First-principles data

CdCuAsSe₄ in No. 82 | r²SCAN+rVV10 with independent particles and HSE06's gap, where absorption reaches 1 per μm | photon energy at which absorption reaches 1 per μm: 1.19 eV
sodium lutetium sulfide (NaLuS₂) in No. 166 | HSE06 hybrid DFT | energy of formation: -2.01 eV per atom
MoFeLi₃O₅ in No. 2 | r2SCAN meta-GGA | energy of formation: -2.08 eV per atom
sodium bismuth fluoride (NaBiF₄) in No. 88 | r2SCAN meta-GGA | mean electron mass: 1.19 electron masses
PdSrSi₃ in No. 107 | linear response in PBEsol | electron-phonon coupling λ: 0.48
PbBa₃S₄ in No. 221 | a calculation of effective masses (r²SCAN on HSE06's structure, without spin-orbit coupling) | mean hole mass: 0.32 mₑ | density-of-states mass of the electrons: 0.938 mₑ | electron mass in the lightest direction: 0.264 mₑ | electron mass in the heaviest direction: 0.264 mₑ | electrons' distance to the next band at their edge: 0.00 eV | density-of-states mass of the holes: 0.292 mₑ
ordered CuGaTe₁.₅S₀.₅ in No. 7 | r²SCAN+rVV10 | energy of formation: -0.39 eV per atom
Hg₃SO₄ in No. 5 | r²SCAN+rVV10 | volume: 17.6 Å³ per atom
ilmenite-type SnTiO₃ in No. 148 | r2SCAN meta-GGA | calculated Kane energy of the transition across the least direct gap: 0.84 eV
lithium magnesium germanate (Li₂MgGeO₄) in No. 13 | HSE06, on the structure from r²SCAN, of the electrons alone, at long wavelengths | refractive index in HSE06: 1.793 | birefringence in HSE06: 0.048
ZrSiO4 in I41/amd, temperature: 300, grain: 20 | r2SCAN meta-GGA | share of the heat-carrying phonons' scattering that is by four-phonon collisions at 300 K by the Boltzmann equation in r2SCAN: 4 % | free path beyond which half of the heat is carried at 300 K by the Boltzmann equation in r2SCAN: 54.5 nm
ordered Ba₀.₅Sr₀.₅ in No. 221 | DFT (PBEsol) | logarithmic mean energy of the phonons that couple: 4.8 meV | product of λ and the phonons' mean square energy: 7 meV²
C15 ZrZn2 in Fd-3m | DFT (PBEsol) | density: 7.63 g/cm³ | states at Fermi level: 0.67 per eV per atom [measured: density = 7.16 g/cm³ (cubic)]
TiP₂Se₂S₄ in No. 43, gap: HSE06, wavelength: 589, thickness: 500 | r²SCAN+rVV10 with independent particles and HSE06's gap, at long wavelengths | long-wave refractive index by independent particles: 2.56 | long-wave birefringence by independent particles: 0.295
VNaF₆ in No. 149 | r2SCAN meta-GGA | largest coupling of a longitudinal thickness vibration: 0.0 % | largest longitudinal piezoelectric stress coefficient: 0.02 C/m² | largest transverse coefficient e31,f of a clamped film: 0.25 C/m² | largest harvesting figure e31,f²/ε: 1.5 GPa | hydrostatic piezoelectric coefficient: 0.0 pC/N
Al₁₆Rh₇Li₆ in No. 225 | r²SCAN, from the optical spectrum | plasma energy of the free electrons: 3.21 eV
SnBaK₂Se₄ in No. 121 | r2SCAN meta-GGA | energy of formation: -1.39 eV per atom
HfZrO4 in Pc | r²SCAN, of the electrons alone, at long wavelengths | refractive index: 2.207 | birefringence: 0.059
HgSiSe₃ in No. 20 | r2SCAN meta-GGA | energy of formation: -0.40 eV per atom
fresnoite (TiBa₂Si₂O₈) | r²SCAN, for one domain at 0 K | size of the longitudinal piezoelectric coefficient d along c: 7.5 pC/N
NaAsSe₂ in No. 9 | HSE06 hybrid DFT | calculated least direct gap: 1.95 eV [measured: NaAsSe2 (gamma, monoclinic Pc): band gap = 1.87 eV (powder, 300 K, diffuse reflectance)]
AcCuSb2 in P4/nmm | r²SCAN+rVV10 | energy of formation: -0.81 eV per atom
rubidium tantalate (RbTaO₃) in No. 221 | r2SCAN meta-GGA | density: 7.96 g/cm³ | energy above competing phases: 24 meV/atom | cohesive energy: 6.28 eV/atom
PbMgNa in No. 189 | r2SCAN meta-GGA | net moment: 0.00 μB per atom
lithium hafnium chloride (Li₂HfCl₆) in No. 12 | r2SCAN meta-GGA | electronic permittivity: 3.06
Sr₂SiP₄ in No. 122 | r²SCAN+rVV10 | density: 3.28 g/cm³ | energy above competing phases: 4 meV/atom | cohesive energy: 4.18 eV/atom
LiCs₆O₂ in No. 65 | r2SCAN meta-GGA | largest atomic moment: 0.01 μB | magnetisation: 0.01 T | size of the spin polarisation at Fermi level: 12 %
lutetium tungstate (Lu₂W₃O₁₂) in No. 60 | HSE06 hybrid DFT | calculated band gap: 6.23 eV
NaGe₃P₃ in No. 26 | r2SCAN meta-GGA | volume: 22.8 Å³ per atom [measured: volume = 22.51 Å³/atom (93 K, diffraction)]
Ga₂InBO₆ in No. 62 | r2SCAN meta-GGA | density-of-states mass of the electrons: 0.31 mₑ | electron mass in the lightest direction: 0.31 mₑ | electron mass in the heaviest direction: 0.33 mₑ | electrons' distance to the next band at their edge: 2.38 eV | density-of-states mass of the holes: 11.09 mₑ | hole mass in the lightest direction: 2.14 mₑ
ordered K₀.₂₅Na₀.₇₅Cl in No. 221 | r²SCAN, of the electrons alone, at long wavelengths | birefringence: 0.000 | refractive index: 1.543
PtBa₂ in No. 164 | r2SCAN meta-GGA | phonon-limited resistivity at 300 K along the best direction: 19.50 μΩ cm | ratio of the highest to the lowest resistivity by direction: 1.35 | phonon-limited resistivity at 77 K by Ziman's formula in r2SCAN: 4.93 μΩ cm | rise of the phonon-limited resistivity with temperature at 300 K in r2SCAN: 0.339 % per K | Drude lifetime of the electrons at 300 K in r2SCAN: 33.9 fs | plasma energy in r2SCAN: 2.60 eV